Relaxed structures from a DFT study of Zn on W's site in WSe2 (P63/mmc)

They can include metastable forms and reference structures, such as a clean host or a free molecule. Learned potentials proposed many of the starting structures, and made any amorphous part.

A periodic cell (Se76W37Zn), relaxed in r2SCAN+rVV10:
114
Lattice="-11.5501 -8.5737 0 -13.2001 5.7158 0 -6.6001 0 -13.1509" pbc="T T T"
Se -8.41 0.848 -11.637
Se -16.356 -7.706 -11.539
Se -24.73 -4.774 -11.513
Se -21.428 -4.756 -11.52
Se -18.14 -4.592 -11.522
Se -9.957 -1.96 -11.537
Se -26.337 -1.936 -11.523
Se -23.086 -1.909 -11.506
Se -13.23 -1.94 -11.505
Se -19.799 -1.844 -11.51
Se -16.492 -1.828 -11.528
Se -24.788 0.937 -11.503
Se -11.611 0.927 -11.536
Se -21.471 0.96 -11.516
Se -18.159 0.98 -11.504
Se -14.85 0.957 -11.508
Se -19.793 3.808 -11.536
Se -16.457 3.782 -11.522
Se -14.937 -4.81 -11.416
Zn -18.187 -6.698 -10.205
W -11.578 -0.973 -9.857
W -8.296 -1.012 -9.899
W -19.825 1.929 -9.852
W -9.953 1.876 -9.896
W -18.116 4.667 -9.856
W -14.745 -6.792 -9.801
W -26.367 -3.823 -9.838
W -23.08 -3.825 -9.848
W -13.221 -3.827 -9.824
W -19.84 -3.723 -9.84
W -16.549 -3.641 -9.798
W -24.735 -0.962 -9.835
W -21.453 -0.93 -9.843
W -18.135 -0.915 -9.836
W -14.849 -0.94 -9.834
W -23.131 1.887 -9.846
W -16.49 1.91 -9.839
W -13.203 1.901 -9.846
Se -8.193 0.971 -8.354
Se -16.4 -7.667 -8.204
Se -21.42 -4.789 -8.2
Se -14.917 -4.8 -8.196
Se -11.567 -4.773 -8.166
Se -18.138 -4.626 -8.19
Se -23.076 -1.917 -8.179
Se -13.209 -1.919 -8.171
Se -9.918 -1.918 -8.193
Se -19.806 -1.847 -8.17
Se -11.555 0.937 -8.193
Se -21.465 0.97 -8.179
Se -18.169 0.994 -8.181
Se -14.839 0.965 -8.172
Se -19.814 3.835 -8.2
Se -16.473 3.793 -8.165
Se -13.168 3.794 -8.176
Se -26.309 -1.949 -8.134
Se -16.487 -1.795 -8.124
Se -18.15 -6.668 -4.947
Se -14.847 -6.671 -4.942
Se -11.549 -6.668 -4.931
Se -23.098 -3.809 -4.94
Se -19.801 -3.809 -4.943
Se -16.5 -3.808 -4.944
Se -13.199 -3.813 -4.938
Se -9.901 -3.811 -4.938
Se -21.452 -0.953 -4.938
Se -18.151 -0.952 -4.939
Se -14.848 -0.952 -4.939
Se -11.549 -0.953 -4.941
Se -4.951 -0.953 -4.943
Se -8.25 -0.949 -4.944
Se -19.802 1.907 -4.941
Se -16.501 1.904 -4.941
Se -13.199 1.905 -4.942
Se -9.898 1.903 -4.945
Se -14.851 4.764 -4.938
W -13.2 -7.621 -3.272
W -21.449 -4.764 -3.28
W -18.149 -4.762 -3.282
W -14.851 -4.762 -3.28
W -11.549 -4.762 -3.271
W -8.249 -4.762 -3.278
W -23.098 -1.905 -3.271
W -19.8 -1.905 -3.277
W -16.498 -1.905 -3.278
W -13.199 -1.905 -3.277
W -9.897 -1.903 -3.278
W -6.6 -1.904 -3.279
W -18.15 0.954 -3.278
W -14.849 0.953 -3.277
W -11.548 0.954 -3.279
W -8.248 0.955 -3.28
W -4.95 0.953 -3.281
W -16.501 3.81 -3.278
W -13.198 3.81 -3.28
Se -14.855 -6.666 -1.616
Se -11.55 -6.669 -1.605
Se -23.099 -3.815 -1.613
Se -19.8 -3.812 -1.616
Se -16.501 -3.812 -1.616
Se -13.203 -3.809 -1.613
Se -9.897 -3.808 -1.612
Se -6.602 -3.81 -1.614
Se -21.447 -0.951 -1.611
Se -18.149 -0.953 -1.615
Se -14.85 -0.953 -1.614
Se -11.549 -0.952 -1.615
Se -4.951 -0.952 -1.616
Se -8.248 -0.95 -1.616
Se -16.501 1.905 -1.615
Se -13.199 1.906 -1.615
Se -9.899 1.905 -1.616
Se -6.599 1.907 -1.618
Se -14.85 4.758 -1.615

A periodic cell (Se76W37Zn, charge +1, atomic moments summing to 0.9 μB), relaxed in r2SCAN+rVV10 with forces of up to 0.15 eV/Å left:
114
Lattice="-11.5501 -8.5737 0 -13.2001 5.7158 0 -6.6001 0 -13.1509" pbc="T T T"
Se -26.327 -1.897 -11.556
Se -16.482 -1.796 -11.559
Se -16.449 3.82 -11.555
Se -16.389 -7.646 -11.537
Se -14.892 -4.753 -11.499
Se -24.716 -4.733 -11.532
Se -21.406 -4.737 -11.508
Se -18.141 -4.606 -11.518
Se -23.075 -1.872 -11.532
Se -13.203 -1.885 -11.533
Se -9.926 -1.896 -11.544
Se -19.794 -1.802 -11.545
Se -24.759 0.98 -11.535
Se -21.454 1.006 -11.534
Se -18.15 1.018 -11.528
Se -14.834 0.994 -11.532
Se -11.573 0.971 -11.544
Se -8.28 0.963 -11.498
Se -19.792 3.871 -11.52
W -14.748 -6.715 -9.875
W -26.371 -3.785 -9.867
W -23.071 -3.778 -9.863
W -13.207 -3.787 -9.868
W -19.809 -3.659 -9.86
W -16.517 -3.639 -9.867
W -8.308 -0.968 -9.86
W -24.726 -0.92 -9.866
W -21.444 -0.893 -9.865
W -18.133 -0.887 -9.864
W -14.837 -0.908 -9.866
W -11.557 -0.926 -9.864
W -23.113 1.932 -9.865
W -16.479 1.949 -9.866
W -13.188 1.941 -9.865
W -9.958 1.899 -9.857
W -19.807 1.962 -9.865
W -18.075 4.719 -9.867
Zn -18.079 -6.629 -9.803
Se -16.389 -7.649 -8.193
Se -14.893 -4.757 -8.241
Se -21.409 -4.734 -8.212
Se -11.561 -4.736 -8.197
Se -18.143 -4.586 -8.188
Se -26.334 -1.894 -8.181
Se -23.076 -1.87 -8.198
Se -13.204 -1.887 -8.198
Se -9.929 -1.9 -8.183
Se -19.796 -1.797 -8.182
Se -16.48 -1.798 -8.173
Se -8.314 0.944 -8.191
Se -21.454 1.006 -8.195
Se -18.148 1.019 -8.202
Se -14.835 0.994 -8.199
Se -11.582 0.969 -8.181
Se -16.449 3.821 -8.178
Se -13.169 3.841 -8.198
Se -19.789 3.87 -8.208
Se -18.148 -6.668 -4.956
Se -14.847 -6.669 -4.95
Se -19.801 -3.809 -4.951
Se -16.497 -3.81 -4.952
Se -8.249 -0.953 -4.953
Se -4.949 -0.954 -4.95
Se -19.8 1.907 -4.95
Se -9.901 1.906 -4.952
Se -11.549 -6.668 -4.945
Se -23.099 -3.81 -4.949
Se -13.2 -3.813 -4.949
Se -9.901 -3.811 -4.949
Se -21.451 -0.953 -4.949
Se -18.149 -0.952 -4.949
Se -14.849 -0.953 -4.95
Se -11.55 -0.952 -4.949
Se -16.5 1.906 -4.949
Se -13.201 1.907 -4.949
Se -14.85 4.765 -4.947
W -13.199 -7.62 -3.283
W -21.45 -4.762 -3.287
W -18.148 -4.763 -3.291
W -14.849 -4.764 -3.286
W -11.549 -4.763 -3.284
W -8.25 -4.763 -3.287
W -23.099 -1.905 -3.284
W -19.8 -1.904 -3.288
W -16.498 -1.906 -3.287
W -13.2 -1.906 -3.287
W -9.898 -1.905 -3.288
W -6.6 -1.905 -3.287
W -18.15 0.954 -3.288
W -14.85 0.953 -3.286
W -11.55 0.954 -3.287
W -8.249 0.953 -3.292
W -4.948 0.953 -3.29
W -16.5 3.812 -3.285
W -13.199 3.812 -3.287
Se -14.851 -6.669 -1.622
Se -11.548 -6.668 -1.619
Se -23.099 -3.811 -1.622
Se -19.798 -3.811 -1.627
Se -16.499 -3.812 -1.626
Se -13.2 -3.81 -1.622
Se -9.899 -3.809 -1.623
Se -6.601 -3.811 -1.624
Se -21.448 -0.952 -1.622
Se -18.149 -0.953 -1.626
Se -14.85 -0.953 -1.624
Se -11.549 -0.952 -1.626
Se -8.249 -0.951 -1.627
Se -4.95 -0.951 -1.626
Se -16.5 1.905 -1.624
Se -13.2 1.908 -1.624
Se -9.898 1.905 -1.627
Se -6.6 1.906 -1.629
Se -14.85 4.764 -1.621

A periodic cell (Se36W17Zn, charge +1, atomic moments summing to 0.9 μB), relaxed in r2SCAN+rVV10 with forces of up to 0.11 eV/Å left:
54
Lattice="9.9001 0 0 4.95 8.5737 0 0 0 13.1509" pbc="T T T"
Se 1.738 0.88 1.548
Se 5.041 0.953 1.546
Se 8.275 6.688 1.467
Se 11.573 6.763 1.544
Se 3.269 3.812 1.554
Se 6.618 3.791 1.609
Se 9.873 3.929 1.585
Se 4.926 6.702 1.592
Se 8.435 1.065 1.837
W 3.344 1.835 3.147
W 4.934 4.767 3.227
W 8.185 4.914 3.234
W 11.499 4.866 3.161
W 6.678 7.513 3.206
W 9.883 7.631 3.221
W 6.541 1.895 3.313
W 13.151 7.588 3.3
Zn 9.711 1.872 3.839
Se 3.213 3.775 4.8
Se 1.725 0.862 4.878
Se 4.876 0.944 4.913
Se 6.586 3.839 4.912
Se 9.847 3.998 4.928
Se 4.954 6.668 4.9
Se 11.494 6.651 4.917
Se 8.257 6.713 4.963
Se 7.992 0.813 5.154
Se 3.3 1.91 8.218
Se 6.593 1.913 8.221
Se 9.902 1.907 8.207
Se 4.945 4.764 8.221
Se 8.246 4.767 8.217
Se 11.552 4.765 8.216
Se 6.597 7.621 8.218
Se 9.899 7.626 8.22
Se 13.202 7.616 8.221
W 1.654 0.96 9.877
W 4.954 0.963 9.882
W 8.256 0.962 9.871
W 3.301 3.817 9.885
W 6.603 3.819 9.882
W 9.904 3.818 9.873
W 4.954 6.675 9.884
W 8.252 6.675 9.881
W 11.556 6.673 9.88
Se 3.294 1.903 11.541
Se 6.606 1.906 11.539
Se 9.898 1.909 11.534
Se 4.948 4.764 11.541
Se 8.253 4.763 11.535
Se 11.542 4.765 11.539
Se 6.598 7.627 11.537
Se 9.902 7.624 11.532
Se 13.198 7.631 11.537

A periodic cell (Se36W17Zn, charge +1, atomic moments summing to 0.9 μB), relaxed in r2SCAN+rVV10 with forces of up to 0.29 eV/Å left:
54
Lattice="9.9001 0 0 4.95 8.5737 0 0 0 13.1509" pbc="T T T"
Se 1.78 0.886 1.47
Se 5.064 0.978 1.519
Se 3.278 3.851 1.535
Se 8.307 6.675 1.46
Se 11.576 6.775 1.53
Se 6.644 3.819 1.61
Se 4.936 6.723 1.557
Se 9.906 3.881 1.653
Se 8.453 1.075 1.833
W 3.352 1.87 3.108
W 6.688 7.554 3.148
W 4.946 4.797 3.21
W 11.523 4.903 3.17
W 9.892 7.663 3.206
W 6.548 1.919 3.303
W 8.198 4.935 3.262
W 13.163 7.608 3.274
Zn 9.62 2.015 3.883
Se 1.683 0.937 4.788
Se 3.233 3.798 4.787
Se 4.867 0.978 4.894
Se 6.581 3.869 4.912
Se 4.975 6.711 4.867
Se 11.508 6.698 4.909
Se 8.243 6.783 4.941
Se 9.866 4.1 4.994
Se 7.99 0.827 5.149
Se 3.317 1.902 8.203
Se 6.61 1.905 8.206
Se 9.919 1.898 8.191
Se 4.963 4.757 8.206
Se 8.261 4.76 8.203
Se 11.573 4.757 8.202
Se 6.615 7.615 8.204
Se 9.916 7.619 8.205
Se 13.221 7.609 8.205
W 1.671 0.953 9.863
W 4.971 0.956 9.868
W 8.273 0.955 9.856
W 3.319 3.809 9.87
W 6.621 3.811 9.868
W 9.921 3.808 9.855
W 4.972 6.667 9.869
W 8.27 6.667 9.866
W 11.574 6.666 9.864
Se 3.312 1.896 11.527
Se 6.624 1.898 11.524
Se 9.914 1.902 11.518
Se 4.966 4.757 11.526
Se 8.273 4.753 11.521
Se 11.559 4.757 11.524
Se 6.617 7.62 11.522
Se 9.919 7.616 11.517
Se 13.214 7.623 11.521

A periodic cell (Se36W17Zn, charge +2), relaxed in HSE06 with forces of up to 0.14 eV/Å left:
54
Lattice="9.9001 0 0 4.95 8.5737 0 0 0 13.1509" pbc="T T T"
Se 1.777 0.85 1.601
Se 5.027 0.945 1.609
Se 9.848 3.949 1.629
Se 4.968 6.659 1.633
Se 8.289 6.707 1.551
Se 11.536 6.682 1.593
Se 8.312 0.934 1.707
Se 3.251 3.786 1.671
Se 6.62 3.787 1.672
W 3.365 1.817 3.261
Zn 10.095 2.031 3.273
W 4.945 4.753 3.291
W 8.194 4.915 3.288
W 11.512 4.872 3.301
W 6.694 7.492 3.289
W 9.915 7.634 3.289
W 13.165 7.572 3.252
W 6.55 1.885 3.351
Se 1.704 0.844 4.925
Se 8.242 0.987 4.913
Se 3.244 3.778 4.897
Se 6.613 3.831 4.95
Se 4.944 6.678 4.919
Se 4.926 0.937 4.986
Se 9.877 3.969 4.963
Se 8.296 6.691 5.025
Se 11.567 6.73 4.976
Se 3.31 1.909 8.215
Se 6.613 1.902 8.209
Se 9.907 1.907 8.213
Se 4.953 4.767 8.215
Se 8.259 4.767 8.214
Se 11.559 4.768 8.212
Se 6.606 7.622 8.217
Se 9.909 7.627 8.218
Se 13.211 7.628 8.214
W 1.664 0.966 9.862
W 4.97 0.965 9.861
W 8.263 0.96 9.86
W 3.311 3.818 9.861
W 6.615 3.818 9.854
W 9.918 3.82 9.858
W 4.963 6.68 9.865
W 8.262 6.676 9.86
W 11.569 6.682 9.859
Se 3.309 1.908 11.509
Se 6.613 1.911 11.506
Se 9.905 1.911 11.507
Se 4.956 4.764 11.505
Se 8.254 4.767 11.503
Se 11.559 4.77 11.505
Se 6.608 7.625 11.505
Se 9.909 7.625 11.502
Se 13.205 7.632 11.512

A periodic cell (Se36W17Zn, charge +2), relaxed in HSE06 with forces of up to 0.14 eV/Å left:
54
Lattice="9.9001 0 0 4.95 8.5737 0 0 0 13.1509" pbc="T T T"
Se 8.303 6.697 1.534
Se 1.76 0.846 1.636
Se 4.982 0.921 1.559
Se 9.875 3.971 1.64
Se 4.956 6.669 1.643
Se 11.54 6.719 1.561
Se 8.267 0.955 1.748
Se 3.249 3.783 1.681
Se 6.623 3.809 1.653
W 3.418 1.812 3.281
W 6.501 1.889 3.289
Zn 10.067 2.027 3.28
W 4.954 4.761 3.287
W 8.185 4.939 3.293
W 11.533 4.924 3.284
W 6.703 7.471 3.278
W 13.148 7.524 3.296
W 9.914 7.634 3.286
Se 1.744 0.857 4.912
Se 8.248 0.937 4.856
Se 3.245 3.781 4.887
Se 6.619 3.81 4.926
Se 9.868 3.967 4.937
Se 4.963 6.668 4.931
Se 4.97 0.922 5.014
Se 8.293 6.71 5.036
Se 11.531 6.71 5.016
Se 3.307 1.91 8.217
Se 6.609 1.91 8.218
Se 9.912 1.911 8.215
Se 4.957 4.766 8.217
Se 8.257 4.768 8.217
Se 11.558 4.766 8.215
Se 6.607 7.625 8.218
Se 9.909 7.629 8.223
Se 13.21 7.628 8.217
W 1.665 0.96 9.864
W 4.963 0.967 9.865
W 8.27 0.966 9.863
W 3.314 3.82 9.863
W 6.615 3.82 9.863
W 9.913 3.822 9.861
W 4.964 6.678 9.862
W 8.263 6.678 9.863
W 11.567 6.674 9.861
Se 3.306 1.909 11.511
Se 6.612 1.909 11.509
Se 9.911 1.911 11.51
Se 4.958 4.766 11.508
Se 8.258 4.766 11.508
Se 11.559 4.766 11.509
Se 6.608 7.624 11.509
Se 9.912 7.624 11.503
Se 13.21 7.626 11.507

A periodic cell (Se36W17Zn, charge +1, net moment 1 μB), relaxed in HSE06 with forces of up to 0.11 eV/Å left:
54
Lattice="9.9001 0 0 4.95 8.5737 0 0 0 13.1509" pbc="T T T"
Se 8.274 6.694 1.525
Se 1.721 0.842 1.638
Se 4.947 0.921 1.559
Se 6.597 3.808 1.629
Se 9.837 3.939 1.641
Se 4.948 6.652 1.617
Se 11.507 6.682 1.558
Se 8.232 0.926 1.657
Se 3.218 3.771 1.675
W 13.149 7.535 3.241
W 3.381 1.803 3.281
W 6.505 1.893 3.255
Zn 10.098 2.045 3.302
W 4.93 4.75 3.27
W 8.16 4.927 3.278
W 11.502 4.898 3.29
W 6.68 7.461 3.277
W 9.893 7.625 3.273
Se 8.299 0.983 4.777
Se 1.751 0.828 4.936
Se 3.234 3.776 4.888
Se 6.597 3.799 4.91
Se 4.931 6.665 4.909
Se 4.975 0.924 4.978
Se 9.853 3.989 4.953
Se 8.282 6.694 5.029
Se 11.543 6.729 4.977
Se 3.296 1.903 8.206
Se 6.599 1.901 8.206
Se 9.896 1.903 8.205
Se 4.942 4.759 8.207
Se 8.243 4.759 8.209
Se 11.546 4.761 8.206
Se 6.593 7.617 8.21
Se 9.898 7.622 8.212
Se 13.197 7.621 8.207
W 1.65 0.956 9.857
W 4.952 0.959 9.858
W 8.253 0.956 9.858
W 3.299 3.811 9.857
W 6.599 3.811 9.857
W 9.901 3.812 9.856
W 4.949 6.67 9.858
W 8.249 6.67 9.857
W 11.555 6.67 9.858
Se 3.295 1.903 11.508
Se 6.599 1.902 11.508
Se 9.897 1.904 11.508
Se 4.942 4.757 11.508
Se 8.244 4.759 11.505
Se 11.546 4.759 11.508
Se 6.594 7.617 11.505
Se 9.899 7.619 11.502
Se 13.196 7.621 11.509

A periodic cell (Se36W17Zn, charge -1, net moment 1 μB), relaxed in HSE06:
54
Lattice="9.9001 0 0 4.95 8.5737 0 0 0 13.1509" pbc="T T T"
Se 1.728 0.887 1.635
Se 4.952 0.95 1.605
Se 9.876 3.929 1.641
Se 4.955 6.701 1.649
Se 8.286 6.702 1.558
Se 11.533 6.697 1.595
Se 8.207 0.935 1.651
Se 3.276 3.813 1.668
Se 6.62 3.818 1.657
W 3.373 1.872 3.288
W 6.528 1.889 3.283
Zn 9.989 1.977 3.288
W 4.952 4.783 3.286
W 8.216 4.918 3.289
W 11.542 4.877 3.289
W 6.697 7.527 3.284
W 9.89 7.627 3.286
W 13.137 7.573 3.282
Se 1.728 0.889 4.936
Se 8.218 0.941 4.905
Se 3.277 3.814 4.908
Se 6.62 3.816 4.915
Se 9.877 3.934 4.941
Se 4.955 6.704 4.919
Se 4.957 0.949 4.968
Se 8.284 6.705 5.015
Se 11.538 6.702 4.977
Se 3.297 1.904 8.206
Se 6.599 1.903 8.206
Se 9.898 1.904 8.205
Se 4.947 4.761 8.208
Se 8.248 4.761 8.207
Se 11.547 4.76 8.205
Se 6.596 7.621 8.209
Se 9.899 7.623 8.213
Se 13.199 7.622 8.206
W 1.653 0.956 9.86
W 4.953 0.961 9.86
W 8.253 0.956 9.86
W 3.3 3.812 9.859
W 6.603 3.812 9.859
W 9.903 3.814 9.859
W 4.952 6.672 9.859
W 8.25 6.67 9.859
W 11.557 6.669 9.859
Se 3.296 1.904 11.514
Se 6.6 1.903 11.514
Se 9.898 1.904 11.514
Se 4.947 4.76 11.51
Se 8.248 4.76 11.51
Se 11.548 4.761 11.512
Se 6.597 7.62 11.512
Se 9.9 7.62 11.506
Se 13.198 7.621 11.513

A periodic cell (Se36W17Zn, charge -2, net moment 2 μB), relaxed in HSE06:
54
Lattice="9.9001 0 0 4.95 8.5737 0 0 0 13.1509" pbc="T T T"
Se 1.718 0.9 1.639
Se 4.965 0.931 1.574
Se 9.889 3.908 1.635
Se 8.277 6.69 1.585
Se 11.538 6.7 1.579
Se 8.213 0.931 1.664
Se 3.261 3.789 1.675
Se 6.613 3.807 1.656
Se 4.952 6.675 1.652
W 3.402 1.83 3.284
W 6.504 1.873 3.284
Zn 9.953 1.954 3.29
W 4.944 4.758 3.284
W 8.225 4.872 3.284
W 11.535 4.89 3.283
W 6.67 7.543 3.283
W 9.908 7.631 3.284
W 13.135 7.551 3.285
Se 1.719 0.899 4.928
Se 8.211 0.927 4.909
Se 3.261 3.79 4.892
Se 6.614 3.807 4.91
Se 9.888 3.909 4.935
Se 4.953 6.675 4.917
Se 4.966 0.93 4.994
Se 8.277 6.69 4.982
Se 11.537 6.698 4.989
Se 3.297 1.903 8.204
Se 6.601 1.903 8.204
Se 9.899 1.905 8.204
Se 4.947 4.761 8.207
Se 8.249 4.761 8.205
Se 11.547 4.76 8.204
Se 6.597 7.621 8.205
Se 9.899 7.622 8.211
Se 13.199 7.624 8.203
W 1.654 0.955 9.859
W 4.953 0.961 9.861
W 8.253 0.956 9.859
W 3.3 3.812 9.86
W 6.604 3.811 9.86
W 9.903 3.815 9.86
W 4.952 6.673 9.86
W 8.249 6.67 9.86
W 11.558 6.67 9.859
Se 3.296 1.903 11.516
Se 6.602 1.902 11.517
Se 9.899 1.904 11.515
Se 4.948 4.76 11.512
Se 8.248 4.76 11.514
Se 11.548 4.761 11.514
Se 6.597 7.621 11.515
Se 9.9 7.619 11.508
Se 13.199 7.622 11.515

A periodic cell (Se36W17Zn, charge -3, net moment 1 μB), relaxed in HSE06:
54
Lattice="9.9001 0 0 4.95 8.5737 0 0 0 13.1509" pbc="T T T"
Se 1.726 0.912 1.645
Se 4.964 0.95 1.602
Se 6.594 3.841 1.639
Se 9.885 3.888 1.644
Se 8.29 6.679 1.589
Se 11.531 6.689 1.571
Se 8.206 0.94 1.664
Se 3.279 3.823 1.66
Se 4.958 6.721 1.673
W 3.389 1.893 3.289
W 6.514 1.93 3.283
Zn 9.98 1.958 3.293
W 4.944 4.786 3.287
W 8.208 4.854 3.285
W 11.553 4.884 3.286
W 6.722 7.57 3.29
W 9.913 7.609 3.287
W 13.091 7.564 3.286
Se 1.736 0.906 4.941
Se 8.215 0.94 4.898
Se 3.28 3.825 4.915
Se 6.596 3.839 4.929
Se 9.886 3.887 4.931
Se 4.957 6.719 4.905
Se 4.97 0.949 4.971
Se 8.292 6.676 4.985
Se 11.532 6.688 5.002
Se 3.297 1.904 8.2
Se 6.601 1.902 8.199
Se 9.899 1.905 8.201
Se 4.947 4.763 8.203
Se 8.248 4.76 8.2
Se 11.546 4.76 8.199
Se 6.597 7.62 8.201
Se 9.899 7.623 8.209
Se 13.198 7.625 8.198
W 1.656 0.954 9.857
W 4.954 0.963 9.86
W 8.251 0.956 9.858
W 3.299 3.812 9.858
W 6.604 3.81 9.858
W 9.902 3.818 9.859
W 4.951 6.675 9.858
W 8.248 6.668 9.858
W 11.558 6.668 9.858
Se 3.296 1.903 11.517
Se 6.603 1.902 11.519
Se 9.9 1.904 11.514
Se 4.948 4.762 11.513
Se 8.247 4.76 11.516
Se 11.547 4.761 11.517
Se 6.598 7.622 11.516
Se 9.9 7.619 11.508
Se 13.198 7.624 11.517

A periodic cell (Se36W17Zn, charge -4), relaxed in HSE06:
54
Lattice="9.9001 0 0 4.95 8.5737 0 0 0 13.1509" pbc="T T T"
Se 4.948 0.925 1.574
Se 9.87 3.898 1.641
Se 8.254 6.684 1.616
Se 11.528 6.695 1.586
Se 1.684 0.897 1.662
Se 8.201 0.927 1.681
Se 3.25 3.783 1.676
Se 6.588 3.806 1.658
Se 4.94 6.656 1.665
W 3.39 1.829 3.297
W 6.468 1.874 3.294
Zn 9.945 1.945 3.292
W 4.925 4.746 3.296
W 8.217 4.846 3.289
W 11.524 4.876 3.291
W 6.642 7.545 3.302
W 13.12 7.521 3.303
W 9.897 7.627 3.296
Se 1.694 0.891 4.941
Se 8.2 0.917 4.921
Se 3.247 3.784 4.914
Se 6.593 3.807 4.924
Se 9.87 3.876 4.928
Se 4.939 6.649 4.941
Se 4.951 0.925 5.018
Se 8.258 6.676 4.976
Se 11.522 6.686 5.008
Se 3.297 1.904 8.202
Se 6.604 1.899 8.201
Se 9.901 1.908 8.21
Se 4.95 4.762 8.206
Se 8.247 4.761 8.205
Se 11.548 4.76 8.204
Se 6.596 7.616 8.203
Se 9.901 7.622 8.215
Se 13.198 7.626 8.198
W 1.661 0.948 9.863
W 4.953 0.967 9.865
W 8.25 0.953 9.865
W 3.3 3.81 9.865
W 6.604 3.805 9.865
W 9.901 3.825 9.868
W 4.948 6.676 9.865
W 8.244 6.667 9.866
W 11.563 6.666 9.865
Se 3.296 1.903 11.528
Se 6.604 1.9 11.532
Se 9.902 1.905 11.52
Se 4.95 4.763 11.524
Se 8.243 4.762 11.527
Se 11.55 4.761 11.527
Se 6.597 7.62 11.527
Se 9.901 7.622 11.516
Se 13.198 7.627 11.528

A periodic cell (Se36W17Zn, charge -2), relaxed in HSE06 with forces of up to 0.13 eV/Å left:
54
Lattice="9.9001 0 0 4.95 8.5737 0 0 0 13.1509" pbc="T T T"
Se 1.723 0.887 1.645
Se 4.937 0.945 1.627
Se 3.308 3.83 1.639
Se 6.615 3.821 1.642
Se 8.295 6.67 1.561
Se 11.522 6.656 1.582
Se 8.176 0.904 1.659
Se 9.884 3.87 1.657
Se 4.96 6.726 1.665
W 3.351 1.934 3.282
W 6.516 1.913 3.285
Zn 9.924 1.913 3.296
W 4.963 4.787 3.283
W 11.582 4.835 3.283
W 8.222 4.877 3.283
W 6.739 7.54 3.282
W 13.09 7.544 3.283
W 9.892 7.579 3.282
Se 1.724 0.884 4.92
Se 4.935 0.944 4.939
Se 8.169 0.9 4.917
Se 3.307 3.83 4.927
Se 6.615 3.821 4.925
Se 9.886 3.877 4.917
Se 4.96 6.725 4.902
Se 8.295 6.671 5.004
Se 11.522 6.655 4.983
Se 3.298 1.905 8.204
Se 6.6 1.903 8.204
Se 9.899 1.904 8.204
Se 4.949 4.764 8.208
Se 8.25 4.761 8.205
Se 11.548 4.76 8.203
Se 6.598 7.622 8.206
Se 9.9 7.624 8.211
Se 13.199 7.623 8.204
W 1.655 0.956 9.86
W 4.953 0.963 9.861
W 8.252 0.956 9.86
W 3.301 3.813 9.86
W 6.605 3.812 9.86
W 9.904 3.815 9.859
W 4.953 6.675 9.86
W 8.251 6.67 9.86
W 11.558 6.669 9.859
Se 3.297 1.905 11.517
Se 6.601 1.903 11.517
Se 9.899 1.904 11.515
Se 4.949 4.763 11.512
Se 8.25 4.76 11.514
Se 11.548 4.76 11.515
Se 6.599 7.622 11.515
Se 9.901 7.62 11.509
Se 13.199 7.623 11.515

A periodic cell (Se36W17Zn, net moment 2 μB), relaxed in HSE06 with forces of up to 0.11 eV/Å left:
54
Lattice="9.9001 0 0 4.95 8.5737 0 0 0 13.1509" pbc="T T T"
Se 8.286 6.692 1.546
Se 1.726 0.861 1.64
Se 4.951 0.929 1.586
Se 6.615 3.807 1.649
Se 9.862 3.927 1.637
Se 4.955 6.678 1.639
Se 11.519 6.684 1.579
Se 8.238 0.933 1.72
Se 3.272 3.801 1.661
W 3.375 1.862 3.282
W 6.506 1.894 3.288
Zn 10.039 2.006 3.29
W 4.953 4.769 3.284
W 8.198 4.914 3.286
W 11.542 4.866 3.285
W 6.699 7.49 3.283
W 13.138 7.528 3.28
W 9.886 7.616 3.284
Se 1.722 0.859 4.923
Se 8.231 0.936 4.854
Se 3.273 3.799 4.906
Se 6.613 3.81 4.923
Se 9.865 3.934 4.937
Se 4.953 6.68 4.925
Se 4.943 0.927 4.983
Se 8.285 6.692 5.022
Se 11.525 6.69 4.988
Se 3.296 1.904 8.208
Se 6.598 1.903 8.208
Se 9.898 1.904 8.206
Se 4.945 4.76 8.209
Se 8.246 4.76 8.209
Se 11.547 4.76 8.207
Se 6.595 7.619 8.21
Se 9.898 7.621 8.214
Se 13.198 7.62 8.208
W 1.651 0.956 9.86
W 4.951 0.959 9.86
W 8.254 0.956 9.859
W 3.3 3.812 9.86
W 6.601 3.812 9.86
W 9.902 3.812 9.859
W 4.951 6.67 9.86
W 8.25 6.67 9.859
W 11.555 6.669 9.859
Se 3.295 1.903 11.512
Se 6.599 1.902 11.511
Se 9.898 1.903 11.512
Se 4.946 4.759 11.511
Se 8.246 4.759 11.509
Se 11.547 4.759 11.511
Se 6.595 7.618 11.509
Se 9.899 7.619 11.505
Se 13.197 7.62 11.511

A periodic cell (Se36W17Zn), relaxed in HSE06 with forces of up to 0.21 eV/Å left:
54
Lattice="9.9001 0 0 4.95 8.5737 0 0 0 13.1509" pbc="T T T"
Se 8.285 6.694 1.537
Se 1.736 0.86 1.631
Se 4.968 0.932 1.586
Se 9.867 3.943 1.637
Se 4.948 6.676 1.645
Se 11.534 6.704 1.583
Se 8.235 0.937 1.653
Se 3.243 3.78 1.681
Se 6.617 3.799 1.652
W 3.392 1.81 3.283
W 6.53 1.869 3.286
Zn 10.024 1.997 3.29
W 4.936 4.751 3.284
W 8.18 4.922 3.286
W 11.519 4.903 3.285
W 6.689 7.48 3.282
W 9.893 7.622 3.284
W 13.143 7.568 3.282
Se 1.733 0.86 4.931
Se 8.23 0.937 4.92
Se 3.242 3.78 4.887
Se 6.615 3.8 4.919
Se 9.868 3.948 4.939
Se 4.948 6.677 4.92
Se 4.966 0.93 4.982
Se 8.284 6.695 5.03
Se 11.536 6.705 4.984
Se 3.296 1.903 8.208
Se 6.599 1.903 8.206
Se 9.897 1.903 8.205
Se 4.945 4.76 8.21
Se 8.246 4.76 8.21
Se 11.547 4.76 8.207
Se 6.595 7.62 8.211
Se 9.899 7.622 8.214
Se 13.198 7.621 8.207
W 1.651 0.956 9.86
W 4.953 0.96 9.86
W 8.254 0.956 9.86
W 3.3 3.812 9.86
W 6.601 3.811 9.86
W 9.902 3.812 9.859
W 4.95 6.67 9.86
W 8.25 6.67 9.86
W 11.557 6.669 9.859
Se 3.296 1.903 11.512
Se 6.6 1.902 11.513
Se 9.897 1.903 11.514
Se 4.946 4.759 11.51
Se 8.247 4.759 11.508
Se 11.547 4.76 11.511
Se 6.595 7.619 11.51
Se 9.9 7.619 11.505
Se 13.198 7.621 11.513
